MgLa3O (Pm-3m) was studied in WC, where its volume equals 26 Å³/atom. Within PBEsol, LiZrPtIn (F-43m) ((001) plane strained biaxially by +1%) is found to have a volume of 17 Å³/atom. Within r2SCAN, LaPt2Al (R-3m) is found to have a volume of 21 Å³/atom. RbLiBr2 (Immm) (+0.75% uniaxial strain along [100]) was studied in r2SCAN, where its volume equals 32 Å³/atom. In experiments on unstrained RbLiBr2 (Cmcm), the volume is 31.56 Å³/atom (diffraction).